crystal & space group & case & functional & remark & volume per atom [Å³ per atom] & measured \\
\hline
Rh3Co5 & Pmm2 & - & MACE-MPA-0 (machine-learned potential) & - & 12.4 & - \\
Rb2LiCdF6 & Fm-3m & biaxially strained by -1% in the (001) plane & r²SCAN & - & 14.6 & - \\
FePSe4 & C2/m & - & r2SCAN+rVV10 & - & 20.4 & - \\
MgLi2SiSe4 & I-42m & - & PET-MAD-S 1.6 (machine-learned potential) & - & 23.4 & - \\
K2PdSe2 & Immm & - & r²SCAN & - & 27.1 & - \\
Sc2CrAu9 & P4/mmm & - & GGA-PBEsol & - & 17.3 & - \\
BaLa2SnO6 & P4/mmm & - & SevenNet-0 (machine-learned potential) & - & 18.8 & - \\
Dy2CuGa & P4/mmm & -0.75% strain applied along the [001] axis & SevenNet-l3i5 (machine-learned potential) & not the ground state & 21.8 & - \\
Ti3PtS8 & R-3m & - & HSE06+D3 & - & 19.8 & - \\
rubidium lead trichloride & R-3 & - & GGA-PBEsol & - & 35.4 & - \\
titanium carbide & P-6m2 & - & MACE-MPA-0 (machine-learned potential) & - & 10.7 & TiC (Fm-3m): volume = 10.13 Å³/atom (diffraction) \\
PbSi3 & P3m1 & - & GGA-PBEsol & - & 24.2 & - \\